CsCl-type ScPd: calculated and measured properties

### Lattice constant a
| source | value | notes |
|---|---|---|
| B3LYP | 3.333 Å | calculated |
| HSE | 3.296 Å | calculated |
| r²SCAN | 3.294 Å | calculated |
| LAK | 3.346 Å | calculated |
| GGA-PBEsol | 3.267 Å | calculated |
| LDA | 3.229 Å | calculated |
| vdW-DF2 | 3.382 Å | calculated |
| optB88-vdW | 3.298 Å | calculated |
| revPBE | 3.339 Å | calculated |
| vdW-DF3-opt2 | 3.281 Å | calculated |
| r2SCAN+rVV10 | 3.282 Å | calculated |
| MS2 | 3.288 Å | calculated |
| PBE0 | 3.3 Å | calculated |
| GGA-PBE | 3.314 Å | calculated |
| expt. | 3.282 Å | CsCl type |

### Band gap
| source | value | notes |
|---|---|---|
| WC+SOC | 0.00 eV | calculated |
| PBEsol+DMFT | 0.00 eV | calculated |
| HSE | 0.00 eV | calculated |
| GGA-PBE | 0.00 eV | calculated |
| LDA | 0.00 eV | calculated |
| WC | 0.00 eV | calculated |
| SCAN | 0.00 eV | calculated |
| r²SCAN | 0.00 eV | calculated |
| OFR2 | 0.00 eV | calculated |
| r2SCAN+rVV10 | 0.00 eV | calculated |
| BLYP | 0.00 eV | calculated |
| GGA-PBEsol | 0.00 eV | calculated |
| expt. | 0 eV | CsCl type, a metal, no gap |

### Formation energy
| source | value | notes |
|---|---|---|
| GGA-PBE | -0.895 eV/atom | calculated |
| revPBE | -0.882 eV/atom | calculated |
| r2SCAN+D3 | -0.919 eV/atom | calculated |
| PBE0 | -0.996 eV/atom | calculated |
| rev-vdW-DF2 | -0.923 eV/atom | calculated |
| rVV10 | -0.891 eV/atom | calculated |
| PET-OMATPES (a learned potential that was trained on r2SCAN), at its own relaxed structure and not DFT's | -0.923 eV/atom | calculated |
| PBE+D3 | -0.91 eV/atom | calculated |
| GGA-PBEsol | -0.899 eV/atom | calculated |
| r²SCAN | -0.908 eV/atom | calculated |
| BEEF-vdW | -0.875 eV/atom | calculated |
| revPBE+D3 | -0.91 eV/atom | calculated |
| HSE | -0.995 eV/atom | calculated |
| LDA | -0.924 eV/atom | calculated |
| expt. | -178.6 kJ/mol, or -0.9255 eV/atom | formation enthalpy, powder, direct synthesis calorimetry |
| expt. | -179 kJ/mol, or -0.926 eV/atom | formation enthalpy |
| expt. | -178 kJ/mol, or -0.925 eV per atom | formation enthalpy, give or take 0.023, by direct synthesis calorimetry |

### Debye temperature
| source | value | notes |
|---|---|---|
| PET-OMAD-S (machine-learned potential) | 290.5 K | calculated |
| GGA-PBEsol | 312.4 K | calculated |
| r²SCAN | 304 K | calculated |
| MACE-MPA-0 (machine-learned potential) | 279.4 K | calculated |
| expt. | 310 K | CsCl type, calorimetric, extrapolated to 0 K |

### Volume
| source | value | notes |
|---|---|---|
| LDA | 16.81 Å³/atom | calculated |
| revTPSS | 17.61 Å³/atom | calculated |
| MS2 | 17.78 Å³/atom | calculated |
| vdW-DF3-opt2 | 17.66 Å³/atom | calculated |
| revPBE | 18.61 Å³/atom | calculated |
| SCAN | 17.59 Å³/atom | calculated |
| PBE+D3 | 17.43 Å³/atom | calculated |
| r²SCAN | 17.87 Å³/atom | calculated |
| PET-OMAD-S (machine-learned potential) | 17.4 Å³/atom | calculated |
| PBE0 | 17.97 Å³/atom | calculated |
| GGA-PBEsol | 17.43 Å³/atom | calculated |
| HSE | 17.9 Å³/atom | calculated |
| r2SCAN0 | 17.79 Å³/atom | calculated |
| GGA-PBE | 18.21 Å³/atom | calculated |
| expt. | 17.69 Å³/atom | diffraction |